First-principles data

Ta6Mo in I4/mmm, (001) surface, 11.5 Å film / HSE06 / computed energy band gap 0.0 eV
diiron carbide (Fe2C) in Pbcm, No. 57, (010) surface, film thickness 4.9 Å / GAM / computed energy band gap 0.0 eV
Cl6KMgSb in P312, No. 149, (11-20) surface, film thickness 10.0 Å / HSE06 / computed energy band gap 4.2 eV
Zr3CoGe2 in Pnma, (100) surface, 10.6 Å film / HSEsol / computed energy band gap 0.0 eV
In2Au2Sn in P21/m, (010) surface, 7.1 Å film / HSE06 / computed energy band gap 0.0 eV
Ni2Se2Tl in I4/mmm, No. 139, (101) surface, film thickness 3.7 Å / PBEsol / computed energy band gap 0.0 eV; vs expt.: bulk Ni2Se2Tl (I4/mmm): band gap 0 eV (metallic, no gap)
BiMnO4 in I4_1/amd, No. 141, (110) surface, film thickness 7.7 Å / HISS / computed energy band gap 0.0 eV
HfRhAs in P-62m, (10-10) surface, 5.7 Å film / HSE06 / computed energy band gap 0.0 eV
HfN4Sc4 in R-3m, No. 166, (10-11) surface, film thickness 11.0 Å / HSE06 / computed energy band gap 0.0 eV
Ti2MoGe2Si4 in C222, (001) surface, 13.1 Å film / HSEsol / computed energy band gap 0.0 eV
Co3Rh2NiAl6 in Immm / HISS / computed energy band gap 0.0 eV
Al3Ge2NiY3 in P-62m, No. 189, (10-10) surface, film thickness 17.9 Å / r2SCAN / computed energy band gap 0.0 eV